Calculated properties

Calculations on In2Al2N3As [Pm] with DFT-PBEsol yield a density of states within about 0.4 eV of the Fermi level of 0.142 states/eV per atom. Calculations on ZrPt5As [P4/mmm] with DFT-r2SCAN yield a resistivity at 300 K of 55 μΩ cm. Calculations on HPbSeCl [C2/m] (+3% biaxial strain in the (001) plane) with DFT (LDA) (remark: without LO-TO splitting) yield a highest zone-center phonon frequency of 2209 cm⁻¹. With MS-PBEl, we obtain for NaCl-type BAs a formation energy of 0.9 eV per atom. With MACE-MPA-0 (machine-learned potential), we obtain for Sb$_{4}$Al$_{3}$PAs$_{6}$ [R3m] a formation energy of -0.1 eV per atom. With DFT (LDA), we obtain for orthorhombic MgLiN a volume of 10 Å³ per atom. Calculations on CuNb$_{2}$ [P4/nmm] with DFT-r2SCAN yield a volume of 16 Å³ per atom. Calculations on SnBa$_{6}$S$_{8}$ [Fm$\bar{3}$m] with DFT-HSE06 (remark: doubtful: it includes the strain energy of another functional's geometry) yield a formation energy of -1.9 eV per atom. With rVV10, we obtain for Y$_{2}$MgSe$_{4}$ [R$\bar{3}$m] a volume of 31 Å³ per atom. Calculations on Cu$_{2}$SiS$_{3}$ [Cmc2$_{1}$] (-2% (001) biaxial strain) with SevenNet-l3i5 (machine-learned potential) (remark: without LO-TO splitting) yield a highest zone-center phonon frequency of 535 cm⁻¹. With N12, we obtain for AgPt$_{7}$ [Fm$\bar{3}$m] (remark: without LO-TO splitting) a highest zone-center phonon frequency of 211 cm⁻¹. Calculations on Zn4Se3S [P-43m] with B1WC (remark: doubtful: it includes the strain energy of another functional's geometry) yield an energy of mixing from ZnS and ZnSe in the F-43m structure of 7.105 meV/atom. Calculations on Ga$_{3}$AuSr [I4mm] with SCAN yield a formation energy of -0.7 eV per atom. Calculations on Ga$_{2}$BNP$_{2}$ [Cm] with DFT-PBEsol yield a calculated smallest direct gap of 0.565 eV. With TPSS, we obtain for RhLiNa$_{2}$H$_{6}$ [P$\bar{3}$m1] a mean electron effective mass of 0.60 electron masses. With GW (G₀W₀@PBEsol), we obtain for Ga2S2Te [Cc] (+3% uniaxial strain along [100], other dimensions held) a calculated band gap of 2.8 eV. With DFT-PBEsol, we obtain for NbLaBa$_{2}$O$_{6}$ [C2/m] a volume of 16 Å³ per atom. When NbLaBa2O6 (C2/m) is measured, the volume is 15.61 Å³/atom (300 K, diffraction). With DFT-PBEsol, we obtain for Ag$_{2}$CdPt [P$\bar{6}$m2] an elastic Debye temperature of 232.4 K. Calculations on Zr3Ti3Te4 [Amm2] with r²SCAN+D3(BJ) yield a density of states within about 0.4 eV of the Fermi level of 0.665 states/eV per atom, a highest zone-centre vibration of the computed cell of 249.7 cm⁻¹ and an energy of mixing from Zr3Te2 and Ti3Te2 in the I4/mmm structure of 41.97 meV/atom. Calculations on TiZr$_{3}$Hf$_{2}$N$_{6}$ [P$\bar{6}$2m] with SevenNet-l3i5 (machine-learned potential) yield an elastic constant C44 of 118.2 GPa, a Poisson's ratio (Hill average) of 0.287, a longitudinal speed of sound in a polycrystal of 7.043 km/s, a transverse speed of sound in a polycrystal of 3.851 km/s and an elastic Debye temperature of 563.7 K. With TASK, we obtain for BaCa$_{2}$Te$_{3}$ [P$\bar{3}$m1] a hole mass (harmonic mean over directions) of 0.446 m_e. With DFT-PBEsol, we obtain for MoSiSb [P4/nmm] a volume of 17 Å³ per atom. Calculations on VYB$_{4}$ [P6/mmm] with PET-OMAD-S (machine-learned potential) yield a shear modulus (Hill average) of 190.2 GPa, a Young's modulus (Hill average) of 435.4 GPa, an elastic constant C11 of 483.8 GPa, an elastic constant C12 of 50.05 GPa, an elastic constant C13 of 105.6 GPa and an elastic constant C33 of 354.9 GPa. With PET-MAD-S 1.6 (machine-learned potential), we obtain for BeCaSnSiP4 [I-4] a lowest optical phonon at the zone centre (negative if imaginary) of 91.67 cm⁻¹. Calculations on SnAuSb$_{2}$ [Cmmm] with HISS yield a lowest optical phonon at the zone centre (negative if imaginary) of -53.03 cm⁻¹. With HSE06+D3(BJ), we obtain for POFCl$_{2}$ [P2$_{1}$/c] (pressure: 8 GPa) a lowest optical phonon at the zone centre (negative if imaginary) of 70.91 cm⁻¹. Calculations on Al$_{2}$RhRu$_{2}$Ti [Cmmm] with LAK yield a density of states within about 0.2 eV of the Fermi level of 0.319 states/eV per atom. Calculations on V$_{2}$B$_{3}$ [Cmcm] (-2% (001) biaxial strain) with DFT-r2SCAN yield a longest distance from B to its first shell of neighbours of 1.755 Å and a strain normal to the (001) plane of 0.738 %. With CAM-B3LYP+SOC, we obtain for AgCsPo [P4/nmm] a calculated band gap of 2.4 eV. With r²SCANh+SOC, we obtain for Zn$_{4}$CdSe$_{4}$Te [R3m] (pressure: 2 GPa) a calculated band gap of 0.5 eV. Calculations on Ge4TeSe3 [R3m] with PET-OMAD-S (machine-learned potential) yield a bulk modulus of 37 GPa. Experiment gives Ge4TeSe3 (alloy, P63mc) a bulk modulus of 20 GPa (synchrotron powder XRD in a diamond anvil cell). With DFT-PBEsol, we obtain for HfPd4Au [F-43m] a Drude plasma energy (mean over directions) of 4.128 eV, a resistivity times mean free path, ρλ (mean over directions) of 14.54 10⁻¹⁶ Ω m², a Poisson's ratio (Hill average) of 0.335, a longitudinal speed of sound in a polycrystal of 4.596 km/s, a transverse speed of sound in a polycrystal of 2.290 km/s and an elastic Debye temperature of 303.2 K.